{"compound": "ordered InP0.5As0.5", "space_group": "P3m1", "system": "under biaxial strain of +2.4% in the (0001) plane", "method": "DFT-r2SCAN", "volume [Å³/atom]": 28.1}
{"compound": "Zn3BeSeTeS2", "space_group": "Pmm2", "method": "DFT-PBEsol", "formation energy [eV/atom]": -0.66}
{"compound": "Al4GaP2As3", "space_group": "Imm2", "method": "DFT (LDA)", "formation energy [eV/atom]": -0.51}
{"compound": "In4P2AsSb", "space_group": "P3m1", "system": "under biaxial strain of -3% in the (0001) plane", "method": "vdW-DF2", "energy relative to the unstrained cell [meV/atom]": 16.74, "mean in-plane stress, positive in tension [GPa]": -2.892}
{"compound": "intermetallic SrCd2AgZn", "space_group": "Fmm2", "method": "DFT-PBEsol", "volume [Å³/atom]": 23.2}
{"compound": "intermetallic SrCa2LaNi", "space_group": "P4/mmm", "method": "DFT-r2SCAN", "resistivity times mean free path, ρλ (along c) [10⁻¹⁶ Ω m²]": 21.30}
{"compound": "antifluorite K2Te", "system": "+4.5% axial strain in the [001] direction", "method": "PET-MAD-S 1.6 (machine-learned potential)", "volume [Å³/atom]": 46.1, "measured": "unstrained K2Te (Fm-3m): volume 45.15 Å³/atom (diffraction)"}
{"compound": "Cd2RbBO3BrCl", "space_group": "R3", "method": "DFT-r2SCAN", "mean electronic relative permittivity": 2.470, "long-wavelength refractive index (mean over directions)": 1.572, "birefringence (extraordinary less ordinary index)": 0.017}
{"compound": "ordered Sn0.5Ge0.5O2", "space_group": "I-4m2", "method": "TASK", "calculated band gap [eV]": 2.86}
{"compound": "intermetallic NiAu2Zn", "space_group": "P4/mmm", "method": "DFT-PBEsol", "lowest optical phonon at the zone centre (negative if imaginary) [cm⁻¹]": 70.32}
{"compound": "SnSc4Te7 (tin scandium telluride)", "space_group": "P-3m1", "method": "DFT-r2SCAN", "electron effective mass [m_e]": 0.73}
{"compound": "ZrTa2CN2", "space_group": "P3m1", "method": "DFT-PBEsol", "bulk modulus [GPa]": 314}
{"compound": "intermetallic CrIr3", "space_group": "Pm-3m", "system": "under biaxial strain of -1.5% in the (110) plane", "method": "DFT-r2SCAN", "remark": "without LO-TO splitting", "highest zone-center phonon [cm-1]": 221}
{"compound": "intermetallic Ta5Al", "space_group": "Cmmm", "method": "EAM (force field)", "remark": "doubtful: it relaxed to a cell whose proportions differ from the given one's by over 8%", "volume [Å³/atom]": 18.2}
{"compound": "Sr3MgO (strontium magnesium oxide)", "space_group": "Pm-3m", "method": "BLYP", "lowest optical phonon at the zone centre (negative if imaginary) [cm⁻¹]": 86.64}
{"compound": "Cu2SiS3", "space_group": "Cmc21", "method": "HISS", "calculated band gap [eV]": 2.77, "measured": "Cu2SiS3 (phase not stated): band gap 2.56 eV"}